Computed values

| Compound | Symmetry | Case | Theory | Remark | Result | observed |
|---|---|---|---|---|---|---|
| AlB2PAs2 | No. 44 | - | LDA | - | computed E_gap 0.48 eV | - |
| (101) Tl2PtCl4Br2 surface | No. 139 | 5.7 Å film | GGA-PBEsol | - | specific surface energy 0.05 J m-2 | - |
| Cs2AuP | No. 63 | - | r²SCAN | - | formation energy per atom -0.58 eV/atom | - |
| orthorhombic AgInS2 | - | - | r²SCAN | - | computed E_gap 0.96 eV | band gap 1.98 eV (300 K, polarized electroreflectance) |
| Sr2Pt4Zn3Ga | No. 21 | aluminum atom occupying a zinc lattice site (4-fold site), 1 in 9 | r²SCAN | - | lattice constant a 6.071 Å; b-axis length 6.082 Å; c 10.54 Å; doped-site bond distance d_avg, averaged over the 4 nearest neighbours 2.488 Å; atomic volume change ΔΩ/Ω_0 0.072 % | - |
| YTi2Ir2 | No. 139 | - | GGA-PBEsol | without LO-TO splitting | maximum zone-center phonon frequency (no LO-TO splitting) 305 1/cm | - |
| GeO | No. 29 | - | HSE06 | - | computed largest gap near E_F 2.711 eV; computed HOMO-LUMO energy gap ΔE_HL 2.711 eV | - |
| Ta5Ti3C8 | No. 21 | neutral titanium vacancy (site 2 of 2), 32-atom cell, from the pure elements | GGA-PBEsol | - | E_f 6.33 eV | - |